1. Mo (molybdenum) [Im-3m], pressurized to 20 GPa: DFT (PBE) density of states within about 0.2 eV of the Fermi energy 0.597 states/eV per atom, ⟨vF⟩ 8.536 10⁵ m/s, direction-averaged Drude plasma frequency 9.549 eV, direction-averaged resistivity scaling figure of merit (ρ0λ) 5.334 10⁻¹⁶ Ω m²; vs experiment: Mo (Im-3m): product of resistivity and mean free path 6.2 10⁻¹⁶ Ω m² (film, 295 K, by Fuchs' model, Fuchs-Sondheimer fit of resistivity against thickness); Mo (Im-3m) at ambient pressure: plasma energy 7.2 eV (295 K, Drude fit)
2. vacancy-ordered double perovskite cesium chlorostannate, +2.4% (001) biaxial strain, out-of-plane dimension fixed: r²SCANh calculated energy band gap 4.01 eV; vs experiment: unstrained Cs2SnCl6 (vacancy-ordered double perovskite, Fm-3m): band gap 3.9 eV
3. ordered W0.75Mo0.25O3 [P4]: MACE-MPA-0 (machine-learned potential) lowest zone-center optical phonon frequency (negative if imaginary) -100.8 1/cm
4. Fe3Mn6GeSi2 [P-3m1]: MACE-MPA-0 (machine-learned potential) E_form -0.20 eV per atom
5. GaAlO3 [Cm], under biaxial strain of -0.75% in the (100) plane: DFT (PBEsol) energy difference ΔE with respect to the unstrained lattice 1.061 meV atom⁻¹, average in-plane normal stress (+ tensile, − compressive) -2.044 GPa
6. TiNbO4 [Cmmm]: DFT (r2SCAN) density of states within about 0.2 eV of the Fermi energy 0.551 states/eV per atom
7. InAl2N3 [P63mc]: DFT (PBEsol) (remark: doubtful) average high-frequency dielectric constant 5.652, polarization-averaged long-wavelength refractive index 2.377
8. Cd2Be3S4Te [R3m]: DFT (PBE) density of states within about 0.2 eV of the Fermi energy 0.090 states/eV per atom
9. InGaSeTe [R3m], under biaxial strain of -3% in the (0001) plane: PBE+D3(BJ) a-axis length 3.929 angstrom, c lattice constant 25.59 angstrom, D_calc 5.694 g/cm^3, ⟨dNN⟩ 2.614 angstrom, minimum first-shell coordination distance d_min of Te 2.781 angstrom, longest Te–neighbour distance in the first coordination sphere 2.781 angstrom
10. TiNb3CN3 [P4/mmm], +2% (001) biaxial strain, out-of-plane dimension fixed: DFT (r2SCAN) (remark: doubtful: the k-mesh, or the interpolation on it, may be too coarse) density of states within about 0.2 eV of the Fermi energy 0.507 states/eV per atom
11. HfC [P63mc]: PET-OMat-S (machine-learned potential) (remark: doubtful: it relaxed to a cell whose proportions differ from the given one's by over 8%) average volume per atom 15.4 Å^3/atom
12. BaSrTi2O6 (BST 50/50) [Pm], under biaxial strain of +2.4% in the (001) plane: DFT (PBEsol) (remark: doubtful) harmonic mean of the directional hole effective masses 1.254 m0
13. chalcopyrite copper aluminum selenide: B3LYP calculated energy band gap 2.44 eV; vs experiment: band gap 2.67 eV (chalcopyrite, 298 K)
14. MnFeCo3Ni3 [R-3m], +1.5% biaxial strain in the (0001) plane: MACE-MPA-0 (machine-learned potential) energy difference ΔE with respect to the unstrained lattice 5.905 meV atom⁻¹, average in-plane normal stress (+ tensile, − compressive) 5.397 GPa
15. ordered MnSe0.25Te0.75 [P4mm], +1% (001) biaxial strain, out-of-plane dimension fixed: DFT-LDA maximum local spin moment 3.427 μB
16. GeSe (germanium(II) selenide), sheet: DFT (PBEsol) ionization energy 4.28 eV
17. ReWMo2O12 [I4mm], [001] axis strained uniaxially by +2.4%: DFT (PBE) (remark: doubtful) density of states within about 0.4 eV of the Fermi energy 0.141 states/eV per atom
18. ScInAl2N4 [P3m1]: DFT (PBE) electron effective mass m* 0.29 m0
19. PbSnNCl [R3m]: PET-MAD-S 1.6 (machine-learned potential) average volume per atom 22.6 Å^3/atom
20. Ag2Cu3InSn2 [Pm], under biaxial strain of +2% in the (100) plane: DFT (PBE) density of states within about 0.2 eV of the Fermi energy 0.347 states/eV per atom, energy difference ΔE with respect to the unstrained lattice 3.652 meV atom⁻¹, average in-plane normal stress (+ tensile, − compressive) 1.645 GPa
21. MgCu2-type ZrZn2: DFT (r2SCAN) lowest zone-center optical phonon frequency (negative if imaginary) 106.9 1/cm
22. InNbO2Te2 [P21], [001] axis strained uniaxially by +2%: PET-OMat-S (machine-learned potential) average volume per atom 23.3 Å^3/atom
23. HfSnO4 [Cmmm], +1.6% biaxial strain in the (100) plane: PET-OMat-S (machine-learned potential) energy difference ΔE with respect to the unstrained lattice 9.555 meV atom⁻¹, average in-plane normal stress (+ tensile, − compressive) 7.288 GPa
24. Nb3MoO8 [Cmmm], under biaxial strain of -3% in the (100) plane: SCAN magnetization M 0.21 μB/atom